Calculated properties

When rhombohedral CoCuS₂ in R3̄m is calculated with PBEsol+DMFT, the theoretical band gap is 0.31 eV.
We ran r2SCAN+rVV10 on the (010) surface of Sc2Fe2CSn2 in C2/m (5.1 Å film) and found that its theoretical band gap is 0.00 eV.
When the (112̄0) face of hexagonal RbNiBr₃ (rubidium nickel tribromide) in P6₃/mmc (d_slab = 7.2 Å) is calculated with HSEsol (remark: not the ground state), the theoretical band gap is 3.38 eV.
When tetragonal GaLa₅Se₄ in I4/m is calculated with HISS, the theoretical band gap is 0.00 eV.
We ran HSE06 on the (001) surface of cotunnite PbCl2 in Pnma (10.0 Å film) and found that its theoretical band gap is 3.79 eV. In the lab, PbCl2 (Pnma) shows a band gap of 4.86 eV (probably a direct gap, at an unstated temperature, from optical spectra, on microcrystals embedded in NaCl).
When orthorhombic Lu₁₂AsPS₈ in Amm2 is calculated with HISS, the theoretical band gap is 0.00 eV.
When the (112̄0) face of rhombohedral MoZrTi₂C₄ in R3m (d_slab = 7.8 Å) is calculated with HSE06, the theoretical band gap is 0.00 eV.
We ran r2SCAN on tetragonal PbSr₄S₅ in I4/mmm and found that its theoretical band gap is 1.75 eV.
We ran HSE06+D3 on a sheet of monoclinic RhSbSe₄ in C2/m (number of layers: 2) and found that its theoretical band gap is 1.27 eV.
We ran HSE06 on the (100) face of monoclinic Pd₇Mn₃ in C2/m (d_slab = 6.8 Å) (remark: not the ground state) and found that its theoretical band gap is 0.00 eV.
We ran HSE06 on the (11-20) surface of La2ZnPtO6 in R-3 (5.7 Å film) and found that its theoretical band gap is 2.04 eV.
We ran DD-RSH-CAM on cubic RhTiAs in F4̄3m and found that its theoretical band gap is 1.56 eV.
When chalcopyrite silver aluminium telluride is calculated with HSE06, the theoretical band gap is 2.07 eV. Measurements on AgAlTe2 (I-42d) find a band gap of 2.27 eV (chalcopyrite, 300 K).
When MgO (magnesia) is calculated with HSE06+D3(BJ), the theoretical band gap is 6.75 eV. Experiment gives it a band gap of 7.8 eV.
We ran HSE06 on CuAsO2 in C2 and found that its theoretical band gap is 3.27 eV.
We ran LDA on tetragonal NiTi₃ in P4/mmm and found that its theoretical band gap is 0.00 eV.
When the (112̄0) face of rhombohedral AlCu₂Ba in R3̄m (d_slab = 12.8 Å) is calculated with HSE12, the theoretical band gap is 0.00 eV.
When a (11-20) film of PdSe (palladium(II) selenide) (≈11 Å thick, Se → Te substitution at the outermost Se sites) is calculated with HSE06, the theoretical band gap is 0.00 eV.
We ran B3PW91 on monoclinic HgCdTeS in Cc and found that its theoretical band gap is 1.13 eV.
We ran r2SCAN on the (010) surface of CaScAuTe3 in P21/m (10.3 Å film) and found that its theoretical band gap is 0.41 eV.
When the (010) face of monoclinic SnPb₄S₅ in C2/m (d_slab = 8.3 Å) is calculated with N12-SX, the theoretical band gap is 1.82 eV. As measured, bulk Pb0.8Sn0.2S (alloy, Pnma) has a band gap of 1.22 eV (295 K, diffuse reflectance).
When a sheet of trigonal CoTeS in P3m1 (number of layers: 2) is calculated with HSE06, the theoretical band gap is 0.00 eV.
When the (010) face of monoclinic NiPdPt₂Fe₂ in Cm (d_slab = 5.7 Å) is calculated with HSE06, the theoretical band gap is 0.00 eV.
When tetragonal Ga₂Ru₄Sc₃Hf₃ in I4/mmm is calculated with HSE06, the theoretical band gap is 0.00 eV.